Simulation summary

According to TPSSh, tetragonal CsInTe2 (space group #119) has a theoretical VBM–CBM gap of 1.33 eV. Experiment gives CsInTe2 (I4/mcm) a band gap of 2.16 eV.
According to CAM-B3LYP, monoclinic ordered GaAs0.5Sb0.5 (space group #8) (+3% uniaxial strain along [100]) has a theoretical VBM–CBM gap of 2.85 eV. Experimentally, unstrained GaAs0.5Sb0.5 (alloy, F-43m) has a band gap of 0.81 eV.
According to MS-PBEl, monoclinic In3AsS3 (space group #8) (+4.5% uniaxial strain along [001]) has a theoretical VBM–CBM gap of 0.35 eV.
According to r2SCANh, orthorhombic ordered Cd0.75Hg0.25Te (space group #38) has a theoretical VBM–CBM gap of 1.25 eV. Measurements on Cd0.75Hg0.25Te (alloy, F-43m) find an optical gap of 1.03 eV (film, electrodeposited, annealed at 300 C, optical absorption).
At the r2SCAN+SOC level, orthorhombic Mo (space group #70) shows a theoretical VBM–CBM gap of 0.00 eV. In the lab, Mo (Im-3m) shows a band gap of 0 eV (a metal, no gap).
According to HSE, tetragonal CaZrIr2 (space group #123) has a theoretical VBM–CBM gap of 0.00 eV.
At the r²SCAN level, monoclinic ordered Si0.5Ge0.5O2 (space group #9) shows a theoretical VBM–CBM gap of 5.43 eV.
At the GW (G0W0@r2SCAN) level, tetragonal scheelite BiVO4 (space group #88) shows a theoretical VBM–CBM gap of 3.40 eV.
At the SCAN+rVV10 level, Al2O3 (space group Pbcn) shows a theoretical VBM–CBM gap of 6.61 eV. Measurements on Al2O3 (phase not stated) find a band gap of 9.0 eV (bulk).
According to HSE, tetragonal NaLiCuPS4 (space group #82) (+1.6% biaxial strain in the (001) plane, other dimensions held) has a theoretical VBM–CBM gap of 3.26 eV.
At the HSE level, tetragonal NaAgCdGeSe4 (space group #82) (+1% uniaxial strain along [100], other dimensions held) shows a theoretical VBM–CBM gap of 1.81 eV.
According to HSE, tetragonal Cu2CrS4 (space group #111) (+2% biaxial strain in the (001) plane) has a theoretical VBM–CBM gap of 1.13 eV.
According to GGA-PBEsol, tetragonal ordered AlP0.75As0.25 (space group #115) (-1% biaxial strain in the (001) plane) has a theoretical VBM–CBM gap of 1.16 eV.
According to MN15, rhombohedral Te2Se (space group #160) (+2.4% biaxial strain in the (0001) plane) has a theoretical VBM–CBM gap of 1.49 eV.
According to GGA-PBEsol, hexagonal NaCaAt3 (space group #194) has a theoretical VBM–CBM gap of 1.52 eV.
According to GGA-PBEsol, monoclinic ordered TaAl0.75Ga0.25B (space group #8) (remark: doubtful: it relaxed to a cell whose proportions differ from the given one's by over 8%) has a theoretical VBM–CBM gap of 0.00 eV.
According to LDA, rhombohedral TlSrBr3 (space group #161) has a theoretical VBM–CBM gap of 3.74 eV.
According to r2SCAN+D3(BJ), trigonal NbBrCl (space group #156) (on the lattice of VBrCl) (remark: doubtful: a missing or small moment may come from starting with too little spin, or none) has a theoretical VBM–CBM gap of 0.00 eV.
At the WC level, SrSbH (space group P21/m) (remark: doubtful: the gap is so narrow that the bands may be crossed or inverted) shows a theoretical VBM–CBM gap of 0.06 eV.
At the HSE level, HfNb3Ga2N2 (space group P3m1) shows a theoretical VBM–CBM gap of 0.00 eV.
According to HSE, PbO (space group Pnma) (-2% biaxial strain in the (100) plane) has a theoretical VBM–CBM gap of 2.48 eV. In experiments on unstrained PbO (phase not stated), the band gap is 1.9 eV (298 K).
At the HSE level, tetragonal BaFCl (space group #129) shows a theoretical VBM–CBM gap of 6.84 eV.
At the HSE level, cubic LaAu5 (space group #216) shows a theoretical VBM–CBM gap of 0.00 eV.
At the BEEF-vdW level, tetragonal MgScY (space group #107) shows a theoretical VBM–CBM gap of 0.00 eV.